HSE06 run on Pb3S2Se (space group P-3m1) finished: calculated direct band gap = 0.475 eV
PBE run on zinc-blende GaN (space group F-43m) finished: V/N = 11.8 Å³/atom [expt.: GaN (P63mc): volume 11.52 Å³/atom (diffraction)]
PBEsol run on HgZn3S4 (space group P-4m2), ε_biax = +1.2% in the (001) plane finished: lattice parameter along the a axis = 3.903 Å, cell parameter along the c axis = 10.91 Å, mass density = 5.245 g/cm3, average nearest-neighbour interatomic distance = 2.358 Å, shortest center-to-vertex distance in the S coordination polyhedron = 2.330 Å, distance from sulfur to the furthest atom in its first coordination sphere = 2.526 Å
TPSS run on ScGa2AlO6 (space group Cm) (remark: doubtful: it includes the strain energy of another functional's geometry) finished: enthalpy of formation = -2.51 eV/atom